## Al2PAs(11-20) surface (space group R3m), slab thickness = 5.9 Å
r2SCAN results
computed band-gap energy: 0.6 eV

## 3R-WS2 (space group R3m), sheet, 1 layer
LDA results
computed band-gap energy: 1.9 eV
expt.: WS2 (R3m): optical gap 2.12 eV (nanostructure, 1 layer, 12 K, reflection contrast)

## Pb4SnTe5 (space group C2/m)
PBEsol results
computed band-gap energy: 0.4 eV
expt.: Pb0.8Sn0.2Te (alloy, Fm-3m): band gap 0.21 eV (300 K, p-type, near-surface region, from extrapolation of capacitance curve, electrolyte capacitance-voltage)

## orthorhombic Bi2Se3 (space group Pnma)
PBE results
computed band-gap energy: 0.9 eV
expt.: Bi2Se3 (R-3m): band gap 0.3 eV (298 K)

## wurtzite ZnO (space group P63mc), (11-20) surface, 6.6 Å film
HSE06@PBE results
computed band-gap energy: 3.1 eV
expt.: bulk ZnO (P63mc): band gap 3.3 eV (298 K)

## FeVS2Te2 (space group Cm)
vdW-DF-C09 results
computed band-gap energy: 0.0 eV

## LaB5C(110) surface (space group P4mm), slab thickness = 8.8 Å
r2SCAN+SOC results
computed band-gap energy: 0.0 eV

## PdTa2S5Se (space group Cm)
LDA results
computed band-gap energy: 0.0 eV

## low cristobalite (SiO2)
r2SCAN results
computed band-gap energy: 6.3 eV
expt.: SiO2 (phase not stated): band gap 9.0 eV (300 K)

## HfGeSi4N8 (space group Pm)
HSE06@PBE results
computed band-gap energy: 4.3 eV

## PdF4 (space group I41md)
r2SCAN results
computed band-gap energy: 1.2 eV

## Ga2CS (space group R3m)
HSE06 results
computed band-gap energy: 1.7 eV

## NbSSe (space group R3m), free-standing 2D crystal, number of layers: 2
rev-vdW-DF2 results
computed band-gap energy: 0.0 eV

## wurtzite ZnTe (space group P63mc), (11-20) surface, 8.5 Å film
r2SCAN+D3(BJ) results
computed band-gap energy: 2.6 eV
expt.: ZnTe (P63mc): optical gap 3.13 eV (nanostructure, 1.5 nm, (11-20) face, UV-Vis absorption)

## InGa2Al2As5 (space group Cm)
LDA results
computed band-gap energy: 0.7 eV

## CdBiO2Br (space group P2_1/m)
HSE06@PBE results
computed band-gap energy: 3.5 eV
expt.: CdBiO2Br (alloy, I4/mmm): band gap 2.76 eV (nanostructure, diffuse reflectance)

## WSSe (space group R3m), free-standing 2D crystal, number of layers: 2
LDA results
computed band-gap energy: 1.0 eV
expt.: WSSe (R3m): optical gap 1.77 eV (film, 1 layer, 295 K, micro-photoluminescence peak)

## Sn2HfGeN4 (space group Cm)
PBE results
computed band-gap energy: 1.1 eV

## orthorhombic CaCl2(010) surface (space group Pnnm), slab thickness = 13.0 Å
HSE06@PBE results
computed band-gap energy: 6.7 eV
expt.: bulk CaCl2 (Pnnm): band gap 10.5 eV (single crystal, XPS and quantum yield)

## VSe2 (space group P-3m1), sheet, 2 layers
r2SCAN+rVV10 results
computed band-gap energy: 0.0 eV

## GeSi5N8 (space group Pm)
PBEsol results
computed band-gap energy: 4.0 eV

## ZrSi2N4 (space group P21/m)
PBEsol results
computed band-gap energy: 1.9 eV

## Sn2Pb5Si (space group Pm)
LDA results
computed band-gap energy: 0.0 eV

## PbSi2N4 (space group R3m)
PBEsol results
computed band-gap energy: 0.0 eV

## Pb2SeTe (space group C2/m), (100) surface, 21.7 Å film
PBEsol results
computed band-gap energy: 0.4 eV
expt.: bulk PbSe0.5Te0.5 (alloy, Fm-3m): band gap 0.3 eV (300 K, optical gap)

## L12 ScPt3(111) surface (space group Pm-3m), slab thickness = 9.2 Å
r2SCAN results
computed band-gap energy: 0.0 eV

## ZrTiC2 (space group Pmmn)
PBEsol results
computed band-gap energy: 0.0 eV

## PtNiGeSi(110) surface (space group P4mm), slab thickness = 9.4 Å
PBEsol results
computed band-gap energy: 0.0 eV

## wurtzite CdO(11-20) surface (space group P6_3mc), slab thickness = 3.6 Å
PBEsol results
computed band-gap energy: 1.2 eV
expt.: bulk CdO (Fm-3m): optical gap 2.5 eV (direct)

## Hf4SeS3Te4 (space group P3m1), free-standing 2D crystal, number of layers: 2
PBE+D3(BJ) results
computed band-gap energy: 0.0 eV

## vacancy-ordered double perovskite Cs2SnBr6 (space group Fm-3m), (111) surface, 18.7 Å film
HSE06@PBE results
computed band-gap energy: 2.5 eV

## ilmenite-type LiTaO3
PBEsol results
computed band-gap energy: 4.4 eV
expt.: LiTaO3 (R3c): band gap 4.71 eV (UV absorption edge)